Simulation summary

CaCu2SiSe4 (No. 121)
functional: DFT (PBEsol)
hole effective mass (harmonic mean over directions): 0.664 m_0
VRH shear modulus G: 9.51 GPa
Hill-averaged Young's modulus: 27.01 GPa
second-order elastic constant C11: 89.23 GPa
second-order elastic constant C12: 67.94 GPa

Sc2GeS (No. 166)
functional: SCAN
V/N: 19.3 Å^3/atom

CaYCuAl (F-43m)
functional: DFT (PBEsol)
enthalpy of formation: -0.17 eV atom⁻¹

Al3PtZr2 (No. 156)
functional: DFT (r2SCAN)
V/N: 18.1 Å^3/atom

MnPt (No. 123)
functional: rev-vdW-DF2
theoretical bandgap energy: 0.00 eV
lab value: band gap = 0 eV (metallic, no gap)

LaPdZnSi2 (I-4m2)
functional: DFT (PBEsol)
remark: without LO-TO splitting
highest optical phonon frequency at Γ: 399 cm⁻¹

TaTiHfN3 (No. 107)
functional: PBEsol+DMFT
largest persistent d-electron local moment in the paramagnet: 0.129 μ_B
max. d-shell μ_inst: 1.469 μ_B
quasiparticle mass renormalization: 1.109

Sn4PdCo2 (No. 166), (0001) in-plane biaxial strain of +0.75%
functional: DFT (r2SCAN)
lattice parameter a: 4.112 Å
unit-cell parameter c: 27.18 Å
density: 8.751 g cm⁻³
mean NN distance: 2.614 Å
minimum first-shell distance around Pd: 2.670 Å
longest Pd bond length in the first coordination shell: 2.773 Å